First-principles data

Calculations on Zn2Ga3AlO8 (space group R-3m) with RPBE yield a computed largest energy gap near the Fermi level of 3.098 eV and a computed energy separation between the highest filled and lowest empty states of 3.098 eV. With PBEsol, we obtain for In incorporated on the Si sublattice in CdZnSiO4 (space group I212121, No. 24) (1 in 4) a computed largest energy gap near the Fermi level of 1.566 eV and a computed energy separation between the highest filled and lowest empty states of 0.000 eV. With HSE06, we obtain for MgS (space group P63mc, No. 186) a computed largest energy gap near the Fermi level of 4.563 eV and a computed energy separation between the highest filled and lowest empty states of 4.563 eV. With PBEsol, we obtain for spinel Sn3N4 a computed largest energy gap near the Fermi level of 0.469 eV and a computed energy separation between the highest filled and lowest empty states of 0.469 eV. Measurements on Sn3N4 (Fd-3m) find a band gap of 1.6 eV (γ, spinel, direct, approximate). Calculations on In2TeSe (space group R3m) with HSE06@PBE yield a computed largest energy gap near the Fermi level of 0.586 eV and a computed energy separation between the highest filled and lowest empty states of 0.586 eV. With LDA, we obtain for alpha-GeTe (space group R3m) a computed largest energy gap near the Fermi level of 0.434 eV and a computed energy separation between the highest filled and lowest empty states of 0.434 eV. Experimentally, it has an optical gap of 0.8 eV (crystalline, approximate absorption edge, probably Burstein-shifted above the true gap). Calculations on Sb incorporated on the Ge sublattice (site 5 of 5) in GeC (space group Cm, No. 8) (1 in 15) with r²SCAN yield a computed largest energy gap near the Fermi level of 2.152 eV and a computed energy separation between the highest filled and lowest empty states of 0.000 eV. Calculations on a neutral P vacancy (5-fold site) in CuP2 (space group P21/c) (24-atom cell) with r²SCAN yield a computed largest energy gap near the Fermi level of 0.524 eV and a computed energy separation between the highest filled and lowest empty states of 0.000 eV. Experimentally, undoped CuP2 (P21/c) has a band gap of 1.55 eV (optical absorption edge at room temperature). With r²SCAN, we obtain for Bi incorporated on the Si sublattice in Mg2TiSiO6 (space group R3, No. 146) (1 in 4) a computed largest energy gap near the Fermi level of 1.594 eV and a computed energy separation between the highest filled and lowest empty states of 0.402 eV. With PBE, we obtain for In substituting for Hf in HfTiO4 (space group I-4m2) (1 in 5) a computed largest energy gap near the Fermi level of 2.324 eV and a computed energy separation between the highest filled and lowest empty states of 0.000 eV. In experiments on HfTiO4 (orthorhombic, Pbcn), the optical gap is 3.42 eV (film, annealed, indirect allowed transition, XPS Hf:Ti 0.38:0.62, optical absorption). Calculations on a neutral F-site vacancy (next to 1 Mn and 2 Ni) in MnNiF4 (space group Cmmm, No. 65) (24-atom cell) with LDA (remark: not the ground state) yield a computed largest energy gap near the Fermi level of 0.213 eV and a computed energy separation between the highest filled and lowest empty states of 0.095 eV. With LDA, we obtain for AlB6N7 (space group R3) a computed largest energy gap near the Fermi level of 3.778 eV and a computed energy separation between the highest filled and lowest empty states of 3.778 eV. Calculations on ordered Mg0.5Zn0.5Al2O4 (space group P1, No. 1) with r²SCAN yield a computed largest energy gap near the Fermi level of 3.888 eV and a computed energy separation between the highest filled and lowest empty states of 3.888 eV. With LDA, we obtain for Cd substituting for Zn in defect chalcopyrite ZnGa2S4 (space group I-4) (1 in 5) a computed largest energy gap near the Fermi level of 2.155 eV and a computed energy separation between the highest filled and lowest empty states of 2.155 eV. With HSE06@PBE, we obtain for gahnite (ZnAl2O4) a computed largest energy gap near the Fermi level of 6.191 eV and a computed energy separation between the highest filled and lowest empty states of 6.191 eV. With HSE06@PBE, we obtain for a sheet of LiOH a computed largest energy gap near the Fermi level of 5.599 eV and a computed energy separation between the highest filled and lowest empty states of 5.599 eV.